Simulation summary

Crystal, Space group, System, Theory, Remark, Result, measured
Cd₄Se₃Te, #156, "neutral vacancy on the tellurium sublattice, pure-element reservoirs, 32-atom supercell", SCAN, doubtful: it includes the strain energy of another functional's geometry, defect formation energy 2.7 eV, -
hexagonal WO3, P6/mmm, -, PBE, doubtful: it includes the strain energy of another functional's geometry, formation enthalpy -2.2 eV/atom, WO3 (P21/c): formation enthalpy = -200.84 kcal/mol (298 K)
In₂SeS, #6, -, SCAN, doubtful: it includes the strain energy of another functional's geometry, formation enthalpy -0.7 eV/atom, -
Ge₃SnSi₂N₈, #6, -, PBE, -, bulk modulus B_0 175 GPa, -
CuAl6, C2/m, "(100) surface, 16.8 Å film", PBE, doubtful: it includes the strain energy of another functional's geometry, surface energy per unit area 0.9 J/m², -
Pb₄SSe₂Te, #8, "sheet, layer count 1", HSE06@PBE, -, theoretical minimum direct band gap 1.556 eV, -
PbGe, #216, -, CHGNet 0.3.0 (machine-learned potential), -, volume 34 Å³ per atom, -
vanadyl molybdate (VMoO₅), #85, -, r2SCAN+rVV10, -, magnetization M 0.1 μB per atom, -
RbKAs₂F₁₂, #2, "antimony atom occupying an arsenic lattice site, 1 in every 4 substituted", PBEsol, -, unit cell dimension a 5.033 Å; lattice parameter b 5.036 Å; unit-cell parameter c 10.09 Å; mean dopant-site bond length (CN = 6) 1.905 Å; volumetric strain based on volume per atom 2.162 %, -
K3P, P63/mmc, -, PET-OMat-S (machine-learned potential), -, volume 36 Å³ per atom, -
WP, P63mc, -, MACE-MPA-0 (machine-learned potential), -, volume 16 Å³ per atom, WP (Pnma): volume = 14.39 Å³/atom (diffraction)
Ge3C, P3m1, "neutral Ge vacancy (site 4 of 6), 32-atom cell", PBEsol, -, average outward relaxation of the first-neighbor shell around the defect 0.000 Å; largest displacement of a host atom 2.054 Å, -